Li6PAs [P-6m2, No. 187], (10-10) biaxial strain, ε = +1.5% by GW (G0W0@PBE) -> calculated smallest direct gap 2.614 eV
PbHfO3 [R3m] by LAK -> calculated smallest direct gap 3.667 eV; vs lab value: PbHfO3 (perovskite, Pbam): band gap = 3.4 eV (optical measurement)
Zn5HgSTe5 [P3m1, No. 156] by r²SCAN -> calculated smallest direct gap 0.270 eV
SiO2 [I-4m2, No. 119] by HSE06@PBE -> calculated smallest direct gap 7.464 eV; vs lab value: SiO2 (P42/mnm): optical gap = 8.75 eV (single crystal, 290 K, optical absorption threshold)
AgLiTa2O6 [R3] by HSE06@PBE -> calculated smallest direct gap 4.326 eV
BiPbO2Cl [Cmcm, No. 63], -3% biaxial strain parallel to (100), zero out-of-plane strain by TPSS -> calculated smallest direct gap 1.971 eV; vs lab value: BiPbO2Cl (Cmcm): optical gap = 2.45 eV (at an unstated temperature, by diffuse reflectance, on a powder)
Hf3Se5S, 2D sheet by HSE06@PBE -> calculated smallest direct gap 2.458 eV
LaBiAl2O6 [R32] by r²SCAN -> calculated smallest direct gap 3.195 eV
3C-SiC [F-43m], at 10 GPa by GFN1-xTB (tight binding) -> calculated smallest direct gap 3.884 eV; vs lab value: SiC (3C, F-43m) at ambient pressure: smallest direct gap = 6.0 eV (298 K)
Zr2Sn2SSe7 [P3m1, No. 156], using the Sn2Pt2SSe7 cell parameters by HSEsol (remark: doubtful: the step to a band edge, which was taken from another method's bands, may not hold here) -> calculated smallest direct gap 1.113 eV
C-type Lu2Si2O7 by HSE06 -> calculated smallest direct gap 6.561 eV; vs lab value: optical gap = 7.15 eV (10 K, exciton peak in synchrotron VUV luminescence excitation)
Al2InN3 [P3m1, No. 156] by r²SCAN -> calculated smallest direct gap 1.593 eV
MgPbF4 [Pmn21, No. 31] by HSE06@PBE -> calculated smallest direct gap 6.068 eV
InYO3 [R32, No. 155] by LDA -> calculated smallest direct gap 2.917 eV
Ba2PbHf3O9 [P4/mmm] by PBE0@PBE -> calculated smallest direct gap 5.553 eV
BiCdCaF [P4/nmm, No. 129] by HSEsol -> calculated smallest direct gap 0.723 eV
laffittite (HgAgAsS3) by AM05 -> calculated smallest direct gap 1.249 eV; vs lab value: band gap = 1.9 eV (powder)
MoWS3Se [P3m1, No. 156] by GFN1-xTB (tight binding) -> calculated smallest direct gap 1.593 eV
HgCd5S3Se3 [Cm, No. 8], (001) biaxial strain, ε = +3% by HSE06@PBE -> calculated smallest direct gap 1.238 eV
Al3P2As [P3m1, No. 156] by GW (G0W0@PBEsol) -> calculated smallest direct gap 3.240 eV
ZrOSe [P-4m2, No. 115] by PBE (remark: doubtful: it relaxed to a cell whose proportions differ from the given one's by over 8%) -> calculated smallest direct gap 0.948 eV
ZrGeO4 [P2/c, No. 13] by HSE06@PBE -> calculated smallest direct gap 5.244 eV
MnPS3 [C2/m, No. 12], +2.4% biaxial strain parallel to (001), zero out-of-plane strain by HSE06 -> calculated smallest direct gap 2.949 eV, largest spin moment on one atom 4.471 μB; vs lab value: unstrained MnPS3 (C2/m): ordered moment = 4.43 μB (for Mn, by neutron diffraction); unstrained MnPS3 (monoclinic, C2/m): band gap = 3.0 eV
PtSnS4 [P2/m, No. 10] by GW (G0W0@PBE) -> calculated smallest direct gap 1.848 eV
GeSiN2O [P21, No. 4], (010) biaxial strain, ε = -0.75% by r²SCAN -> calculated smallest direct gap 4.570 eV
CdYRbN2 [P222, No. 16], +2.4% biaxial strain parallel to (100), zero out-of-plane strain by PBE0@PBE -> calculated smallest direct gap 1.731 eV
TiSiO4 [F-43m, No. 216], at 1.5 GPa by B3LYP -> calculated smallest direct gap 6.423 eV
rutile GeO2 by PBEsol -> calculated smallest direct gap 1.561 eV; vs lab value: band gap = 4.68 eV (rutile, 10 K, optical absorption)
beta-BiI, uniaxial strain ∥ [100]: +2% by HSE06@PBE -> calculated smallest direct gap 1.012 eV; vs lab value: BiI (C2/m): band gap = 0.12 eV (at 316 K, by angle-resolved photoemission, on a single crystal)
BaSeS [Cc] by PBE -> calculated smallest direct gap 1.075 eV
SnTiSi2O8 [P3, No. 143], at 1.5 GPa by GW (G0W0@PBE) -> calculated smallest direct gap 6.406 eV
RuZrN2 [R-3m, No. 166], uniaxial strain ∥ [11-20]: -3% by HSE06@PBE -> calculated smallest direct gap 1.794 eV